At the LAK level, PtS [Fm3̄m, cubic] shows a volume per atom of 17 Å3/atom. Measurements on PtS (P42/mmc) find a volume of 18.36 Å³/atom (diffraction).
At the PET-OMAD-S (machine-learned potential) level, Sc₄BiSbS₂ [C2/c, monoclinic] shows a volume per atom of 21 Å3/atom.